{"formula": "IrRh2Zn", "sg": "Cmmm", "xc": "SCAN+rVV10", "D(E) averaged from about 0.2 eV below to about 0.2 eV above E_F [states/eV per atom]": 0.787, "average Fermi velocity [10⁵ m/s]": 4.750}
{"formula": "tetragonal MgS (magnesium sulfide)", "sg": "No. 136", "measured": "MgS (Fm-3m): volume 17.61 Å³/atom (diffraction)", "xc": "HSE06 hybrid DFT", "average volume per atom [Å3/atom]": 23.7}
{"formula": "SrCuAg", "sg": "P-6m2", "xc": "HSE06 hybrid DFT", "remark": "doubtful", "average Fermi velocity [10⁵ m/s]": 8.682}
{"formula": "YLi4Ag", "sg": "F-43m", "xc": "optB86b-vdW", "average volume per atom [Å3/atom]": 18.4}